Within PBEsol+D3, ordered Mg0.5Zn0.5O in R-3m, no. 166 (+2% strain along the [0001] axis, no transverse cell relaxation) is found to have an E(ε) − E(0) of 3.815 meV/atom and a stress along the uniaxial loading direction (positive for tension) of 6.334 GPa.

cubic calcium titanium oxide (under 8 GPa) was studied in r²SCAN, where its cell volume per atom equals 11.1 A^3/atom. Measurements on CaTiO3 (Pnma) at ambient pressure find a volume of 11.18 Å³/atom (diffraction).

Within PET-OMat-S (machine-learned potential), Si4TaTiZr2 in Pmm2, no. 25 is found to have a cell volume per atom of 17.0 A^3/atom.

PdNiSi2 in P21 (-2.25% uniaxial strain along [001], other dimensions held) was studied in optB88-vdW, where its near-Fermi-level density of states (DOS, window half-width ≈ 0.2 eV) equals 0.304 states/eV per atom.

AsClMg2 in R3m, no. 160 was studied in GGA-PBEsol (remark: doubtful), where its Hill-averaged shear modulus GH equals 7.37 GPa, its E_Hill equals 20.39 GPa, its c11 equals 64.69 GPa, its c12 equals 45.73 GPa, its c13 equals 18.03 GPa and its c33 equals 24.51 GPa.

Within HSE06@PBE, LiCH3Se3 in Pna21 is found to have a theoretical min. direct gap of 3.002 eV.

AlLa2O6Ru in P4/mmm, no. 123 was studied in GGA-PBE (remark: doubtful), where its total magnetic moment per atom equals 0.06 μ_B/atom.

Within r2SCAN+D3(BJ), orthorhombic Sb2Se3 in Pnma (+3% biaxial strain in the (100) plane, other dimensions held) is found to have an avg. NN distance rNN of 2.636 Å, a distance from selenium to the closest atom in its first coordination shell of 2.592 Å and a first-shell Se bond distance (max.) of 2.838 Å.

AlCu2InO4 in P-6m2, no. 187 (+2% strain along the [0001] axis, no transverse cell relaxation) was studied in BLYP+D3(BJ), where its theoretical min. direct gap equals 0.960 eV.

Within GGA-PBE, HfO6Sr2Ta in C2/m, no. 12 is found to have an average distance from the Ta site to its 6 nearest neighbors of 2.034 Å.

Within DFT-LDA, InSe4Ta in P-6m2, no. 187 (under 2 GPa) is found to have a near-Fermi-level density of states (DOS, window half-width ≈ 0.2 eV) of 0.803 states/eV per atom.

Al2CoCu in P4/mmm, no. 123 was studied in MACE-MPA-0 (machine-learned potential) (remark: without LO-TO splitting), where its ω_max(Γ) equals 341 1/cm.

Al2GaInP4 in R3m, no. 160 (+0.75% (10-10) biaxial strain) was studied in GGA-PBEsol, where its E(ε) − E(0) equals 1.142 meV/atom and its mean in-plane normal stress in the tension-positive convention equals 1.170 GPa.

Within DFT-LDA, ordered HgS0.875Se0.125 in P3m1, no. 156 is found to have a cell volume per atom of 25.1 A^3/atom.

Within MACE-MPA-0 (machine-learned potential), Hf2KO6Sc in P4/mmm, no. 123 is found to have a lowest zone-center optical phonon frequency (negative if imaginary) of -313.6 1/cm.

lithium cobaltate in P63mc, no. 186 was studied in r²SCAN (remark: doubtful: it includes the strain energy of another functional's geometry), where its ΔEf equals -1.77 eV/atom. In experiments on LiCoO2 (R-3m), the formation enthalpy is -679.6 kJ/mol (powder, 300 K).

ZrMo3C2N2 in P-3m1 was studied in PET-OMAD-S (machine-learned potential), where its lowest zone-center optical phonon frequency (negative if imaginary) equals 104.3 1/cm.

CsCl-type titanium monoaluminide was studied in PET-OMat-S (machine-learned potential), where its cell volume per atom equals 16.1 A^3/atom.

Within GGA-PBE, ordered Ge1.5Si1.5N4 in R3, no. 146 (-1.5% (0001) biaxial strain) is found to have a CBM effective mass of 0.38 m_e.

TlTaO4 in Cmc21 was studied in GGA-PBE (remark: doubtful), where its directionally averaged hole effective mass (harmonic mean) equals 3.603 m_e.

GaIn3PSb3 in Pmm2, no. 25 was studied in GGA-PBE, where its lowest zone-center optical phonon frequency (negative if imaginary) equals 34.62 1/cm.

TaWAl in P-6m2 was studied in GGA-PBE (remark: without LO-TO splitting), where its ω_max(Γ) equals 253 1/cm.

hcp magnesium metal in P63/mmc, no. 194 was studied in revPBE, where its c13 equals 21.89 GPa, its c33 equals 69.54 GPa, its c44 equals 21.22 GPa, its Poisson's ratio (Hill) equals 0.265, its isotropic aggregate VP equals 6.039 km s⁻¹ and its transverse wave speed cT in a polycrystalline solid equals 3.413 km s⁻¹. When Mg (P63/mmc) is measured, the C13 is 21.8 GPa (hexagonal, single crystal, 298 K), the C33 is 61.35 GPa (single crystal, 300 K), the C44 is 16.4 GPa (single crystal, 298 K), the Poisson's ratio is 0.291, the longitudinal speed of sound is 5.7 km/s (298 K) and the transverse speed of sound is 3050 m/s (298 K, annealed).

Within optB88-vdW, Al3FeLu2 in R-3m, no. 166 is found to have a near-Fermi-level density of states (DOS, window half-width ≈ 0.2 eV) of 0.802 states/eV per atom, a spin polarization near the Fermi level of -23.26 % and a highest spin magnetic moment among all atomic sites of 2.060 μ_B.